Sr2BiNbO6 (R-3) by DFT-r2SCAN => calculated density 6.425 g/cm3, ⟨d<sub>NN</sub>⟩ 2.129 Å, a-axis lattice constant 6.006 Å, cell parameter along the c axis 14.22 Å, average distance from the Sr site to its 3 nearest neighbors 2.488 Å
HfNiSi (P4/nmm) by HISS => volume per atom 14.6 Å³/atom
Na2ZnSnS4 (I-42m) by DFT-HSE06 => E<sub>f</sub> -0.91 eV per atom
Al<sub>4</sub>AsGa<sub>2</sub>Sb<sub>5</sub> (#156) by DFT-PBEsol => bulk modulus K 55 GPa
La2Ti2O7 (C2/m) by DFT-r2SCAN (remark: doubtful) => directional harmonic mean hole mass ⟨1/m<sub>h</sub>*⟩⁻¹ 1.615 m₀
AlO<sub>6</sub>ScY<sub>2</sub> (#148) by DFT-r2SCAN => volume per atom 11.3 Å³/atom
CuNi<sub>2</sub>PdSc<sub>4</sub> (#166), [0001], [1-100] shear strain component = +4.5% by DFT-PBEsol => DOS within ~0.2 eV of E<sub>F</sub> 0.676 states/eV per atom, strain energy per atom 5.042 meV per atom, tangential stress 2.174 GPa
Ag<sub>2</sub>InSb<sub>2</sub>Sn (#8) by r2SCAN-L (remark: doubtful: the k-mesh, or the interpolation on it, may be too coarse) => DOS within ~0.4 eV of E<sub>F</sub> 0.436 states/eV per atom
LaNaSSe (#160) by r2SCAN+SOC (remark: doubtful: it includes the strain energy of another functional's geometry) => E<sub>f</sub> -2.09 eV per atom
Ag<sub>2</sub>GeSTe<sub>2</sub> (#36) by MACE-MPA-0 (machine-learned potential) (remark: without LO-TO splitting) => maximum zone-center phonon frequency (no LO-TO splitting) 266 1/cm
Ta₃NbAsSb₃ (Cm) by DFT-PBEsol => DOS within ~0.2 eV of E<sub>F</sub> 0.239 states/eV per atom
Fr2PI5 (I4mm) by BEEF-vdW => directional harmonic mean hole mass ⟨1/m<sub>h</sub>*⟩⁻¹ 2.231 m₀, highest Γ-point phonon frequency of the simulation cell 304.4 1/cm
CsCl-type AlRh, (110) in-plane biaxial strain of -3% by CHGNet 0.3.0 (machine-learned potential) => strain energy per atom 19.03 meV per atom, half-trace of the in-plane stress tensor (compression negative) -8.696 GPa
AuBa<sub>2</sub> (#164), [11-20], [0001] shear strain component = +4.5% by DFT-HSE06 (remark: without LO-TO splitting) => maximum zone-center phonon frequency (no LO-TO splitting) 82 1/cm
H<sub>6</sub>IrLiPb (#216) by SevenNet-0 (machine-learned potential) => lowest zone-centre optic mode frequency (negative when imaginary) 32.24 1/cm
MgSiPAs (I212121) by PET-OMAD-S (machine-learned potential) => bulk modulus K 66 GPa
Nb2BC (Amm2), on the lattice of V2BC by WC => theoretical band-gap energy 0.00 eV
tetragonal perovskite O<sub>3</sub>PbTi, +1.5% axial strain in the [110] direction by SevenNet-l3i5+D3(BJ) (machine-learned potential) => strain energy per atom 1.371 meV per atom, uniaxial tensile stress (negative in compression) 2.359 GPa
YScSeS (Cm) by DFT (LDA) => DOS within ~0.4 eV of E<sub>F</sub> 0.346 states/eV per atom
Hf<sub>2</sub>MgN (#12) by HISS => volume per atom 17.1 Å³/atom
Se<sub>2</sub>Zr (#166), (0001) in-plane biaxial strain of +0.75% by SCAN => theoretical min. direct gap 1.429 eV [lab value: unstrained Se2Zr (P-3m1): smallest direct gap = 1.61 eV]
LiPPd (#216) by HSE12s (remark: without LO-TO splitting) => maximum zone-center phonon frequency (no LO-TO splitting) 424 1/cm
Al<sub>2</sub>GaN<sub>4</sub>Sc (#65) by DFT-HSE06 => distance from Al to its farthest first-shell neighbor 2.108 Å
SiZn<sub>2</sub> (#225), (001) in-plane biaxial strain of -1% by HSE12s => DOS within ~0.2 eV of E<sub>F</sub> 0.166 states/eV per atom, average electron speed at the Fermi level 10.09 10⁵ m/s, strain energy per atom 1.364 meV per atom, half-trace of the in-plane stress tensor (compression negative) -1.257 GPa